Computed values

* ZnLaGe (space group P6/mmm, No. 191): r2SCAN meta-GGA mass per unit volume 6.574 g cm⁻³, average nearest-neighbour interatomic distance 2.808 angstrom, a-axis length 4.490 angstrom, c-axis length 8.014 angstrom, average of the 3 shortest interatomic distances from the Zn site 2.592 angstrom
* Pt<sub>6</sub>TaMg (space group Cmmm, No. 65): PET-MAD-S 1.6 (machine-learned potential) average volume per atom 16 Å^3/atom
* GaCuTe<sub>2</sub> (space group R-3m, No. 166): DFT (PBEsol) phonon-limited in-plane resistivity ρ<sub>ab</sub> at room temperature 27.55 uOhm cm, phonon-limited resistivity along the c axis at room temperature 23.91 uOhm cm, λ<sub>ep</sub> 0.930, electron mean free path (EMFP) at room temperature 3.805 nm
* MoNbW<sub>2</sub> (space group P-1, No. 2): r2SCAN meta-GGA average volume per atom 16 Å^3/atom
* ZnSe (space group P3m1, No. 156): DFT (PBEsol) average volume per atom 22 Å^3/atom [measured: ZnSe (F-43m): volume 22.55 Å³/atom (diffraction)]
* CuMo<sub>2</sub> (space group I4/mmm, No. 139), lattice fixed to that of Mo<sub>2</sub>Al: HISS density of states within about 0.2 eV of the Fermi energy 0.668 states/eV per atom, average Fermi velocity 4.769 10⁵ m/s
* YCu3Al2 (space group P6/mmm): optB88-vdW calculated energy band gap 0.0 eV
* orthorhombic SrSnPbTe3 (space group Imm2): r2SCAN meta-GGA average volume per atom 35 Å^3/atom
* FeYOSe<sub>2</sub> (space group C2/m, No. 12): HSE06 hybrid DFT (remark: doubtful: the cell isn't fully relaxed) calculated energy band gap 0.0 eV
* IrCsRb<sub>2</sub>O<sub>6</sub> (space group Fm-3m, No. 225): SevenNet-0 (machine-learned potential) ΔH<sub>f</sub> -0.9 eV/atom
* AgLaO<sub>2</sub> (space group P6<sub>3</sub>/mmc, No. 194): WC ΔH<sub>f</sub> -2.3 eV/atom
* MgCd6SeTe6 (space group R3m): DFT (PBEsol) (remark: without LO-TO splitting) highest optical phonon frequency at Γ 255 cm-1
* Ru<sub>4</sub>TaCN<sub>4</sub> (space group P3m1, No. 156), lattice fixed to that of TaMo<sub>4</sub>CN<sub>4</sub>: HSE06 hybrid DFT calculated energy band gap 0.0 eV
* Mo<sub>2</sub>Nb<sub>2</sub>CN<sub>2</sub> (space group Imm2, No. 44): r²SCAN+SOC ΔH<sub>f</sub> -0.6 eV/atom
* Hf3NbC2N2 (space group P4/mmm): r²SCAN+SOC ΔH<sub>f</sub> -1.4 eV/atom
* SnPdMg<sub>4</sub> (space group I422, No. 97): DFT (PBEsol) calculated energy band gap 0.0 eV
* NiScLiSi (space group F-43m, No. 216): mBJ hole eff. mass (directional harmonic avg.) 0.419 mₑ
* AlV<sub>2</sub>C (space group R-3m, No. 166): HSE06 hybrid DFT ΔH<sub>f</sub> -0.5 eV/atom [measured: AlV2C (P63/mmc): formation enthalpy -188 kJ/mol (give or take 0.037, at 298 K, from a reaction's equilibrium temperature)]
* InNi<sub>2</sub>PdSb (space group P3m1, No. 156): DFT (PBEsol) wavenumber of the lowest-lying optical phonon at the Brillouin zone centre (negative if imaginary) 88.91 cm-1
* BaFr<sub>2</sub>Cl<sub>4</sub> (space group I4/mmm, No. 139): r²SCAN+SOC average volume per atom 45 Å^3/atom
* ZnCN2 (space group R-3m): DFT-LDA calculated energy band gap 2.1 eV [measured: ZnCN2 (I-42d): band gap 4.32 eV (indirect gap)]
* Cu<sub>6</sub>SiO<sub>8</sub> (space group F-43m, No. 216): MS-B86bl maximum local spin moment 0.586 μB
* NiAs-type TiSe, (11-20) plane strained biaxially by -1%: PET-MAD-S 1.6 (machine-learned potential) average volume per atom 17 Å^3/atom [measured: unstrained TiSe (P63/mmc): volume 17.06 Å³/atom (diffraction)]
* Li<sub>6</sub>OTe<sub>2</sub> (space group P-3m1, No. 164): r²SCAN+D3(BJ)-ATM hole eff. mass (directional harmonic avg.) 0.467 mₑ